Calculated properties

- K2TlCl3 [Cmcm]: DFT (r2SCAN) high-frequency dielectric constant ε∞ (r2SCAN) 3.01
- CsKPtAs2 [Cmcm]: hybrid DFT (HSE06) computed energy gap 1.52 eV
- Cs2LiPO4 [Cmc21]: DFT (r2SCAN) calculated density 4.31 g/cc, energy relative to competing phases -20 meV per atom, crystal binding energy relative to isolated atoms 4.66 eV atom⁻¹
- Cs5I4Br [Cmmm]: hybrid DFT (HSE06) formation energy -1.72 eV atom⁻¹
- Li2PtBr5 [P-1]: r2SCAN+rVV10 magnetic moment per atom 0.00 Bohr magnetons per atom
- CsMoO2F3 [Imm2]: r2SCAN+rVV10 calculated density 4.38 g/cc, energy relative to competing phases 139 meV per atom, crystal binding energy relative to isolated atoms 4.76 eV atom⁻¹ [measured: CsMoO2F3 (phase not stated): density = 4.21 g/cm³ (X-ray density, powder X-ray diffraction)]
- Li3SmMg4 [I-42d]: DFT (r2SCAN) formation energy -0.02 eV atom⁻¹
- TlPdF3 [P63/mmc]: DFT (r2SCAN) magnetic moment per atom 0.00 Bohr magnetons per atom
- PdPtAu2Zn4 [P4/mmm]: DFT (PBE) formation energy -0.37 eV atom⁻¹
- YMn2Si2 [I4/mmm]: DFT (r2SCAN) mean atomic volume 15.8 Å^3/atom
- Al2CrV2O11 [Cm]: DFT (r2SCAN) calculated density 3.01 g/cc, energy relative to competing phases 17 meV per atom, crystal binding energy relative to isolated atoms 5.75 eV atom⁻¹
- CrAsO4 [I41md]: hybrid DFT (HSE06) computed energy gap 2.23 eV
- GdWB2 [Pmmn]: DFT (r2SCAN) calculated density 10.59 g/cc, crystal binding energy relative to isolated atoms 6.53 eV atom⁻¹, D(EF) 0.33 per eV per atom
- RbNaCu2O4 [Cmmm]: hybrid DFT (HSE06) computed energy gap 2.68 eV
- AuMo3S6 [P-6m2]: r2SCAN+rVV10 calculated density 6.34 g/cc, energy relative to competing phases 80 meV per atom, crystal binding energy relative to isolated atoms 4.84 eV atom⁻¹, D(EF) 0.11 per eV per atom
- Cs2ZnCl2F2 [Pnma]: r2SCAN+rVV10 formation energy -2.42 eV atom⁻¹
- antifluorite Ir2P: DFT (r2SCAN) mean atomic volume 14.2 Å^3/atom [measured: volume = 14.19 Å³/atom (diffraction)]
- HgIBr [P213]: r2SCAN+D4 calculated density 5.73 g/cc, energy relative to competing phases 47 meV per atom
- Y2Co3Ni [R-3m]: DFT (r2SCAN) mean atomic volume 15.5 Å^3/atom
- Rb9K28Cl37 [P-4m2]: DFT (r2SCAN) formation energy -2.19 eV atom⁻¹
- La2CoReO6 [P21/c]: DFT (r2SCAN) maximum local magnetic moment 2.47 μ_B, magnetic polarization J 0.00 T, energy by which FM order is favored over the best competing order -72 meV per magnetic atom
- CuCoO2(OH)2 [Pm]: r2SCAN+rVV10 computed energy gap 0.58 eV
- LiAlC [P63mc]: r2SCAN+rVV10 formation energy -0.07 eV atom⁻¹
- Cs3(NO2)2(N3) [Imm2]: hybrid DFT (HSE06) formation energy -0.62 eV atom⁻¹
- CrMn5C2 [Pmn21]: DFT (PBE) calculated density 7.82 g/cc, energy relative to competing phases 10 meV per atom, crystal binding energy relative to isolated atoms 5.00 eV atom⁻¹, D(EF) 0.84 per eV per atom
- EuB3O6 [C2/c]: DFT (r2SCAN) calculated density 4.64 g/cc, energy relative to competing phases 19 meV per atom, crystal binding energy relative to isolated atoms 6.57 eV atom⁻¹
- K3P7 [R3m]: DFT (r2SCAN) mean atomic volume 30.3 Å^3/atom
- trirutile Li2CrF6 [P42/mnm]: DFT (PBE) magnetic moment per atom 0.22 Bohr magnetons per atom
- Sr2MnIrO6 [I4/m]: r2SCAN+U mean atomic volume 12.2 Å^3/atom
- NaLi2F3 [Cmc21]: an optimally tuned hybrid computed energy gap 12.82 eV
- Mg2Pd3PtCu2 [I-4m2]: DFT (r2SCAN) mean atomic volume 14.2 Å^3/atom
- UAsTe [I4/mmm]: r2SCAN+rVV10 computed energy gap 0.00 eV [measured: band gap = 0 eV (UGeTe type, metallic, no gap)]